Computed values

SbScO3 (space group R3m) by CHGNet 0.3.0 (machine-learned potential) → G_H 9.41 GPa, E_VRH 26.09 GPa, maximum phonon frequency at Γ (simulation cell) 571.9 cm-1, Poisson's ratio (Hill) 0.386, longitudinal sound speed in the polycrystalline material 3.324 km/s, isotropic aggregate V_S 1.433 km/s
ScCo2Sn (space group Fm-3m), at 5 gigapascals by DFT (LDA) → density of states N(E) averaged over approximately E_F ± 0.2 eV 0.513 states/eV per atom, Fermi velocity averaged over the Fermi surface 3.324 10⁵ m/s, spin polarization near the Fermi level 42.09 %, max. atomic spin moment m_s 0.568 Bohr magnetons [expt.: ScCo2Sn (Fm-3m) at ambient pressure: ordered moment 0.55 μB (for Co, magnetization at 5 K)]
TiAuZnGa (space group Pmmm) by DFT-HSE06 → formation energy from the elements -0.4 eV per atom
ZnGa4As4S (space group R3m) by PET-OMAD-S (machine-learned potential) → G_H 36.54 GPa, E_VRH 92.29 GPa, stiffness matrix element C11 121.9 GPa, stiffness matrix element C12 41.02 GPa, stiffness matrix element C13 32.01 GPa, stiffness matrix element C33 130.3 GPa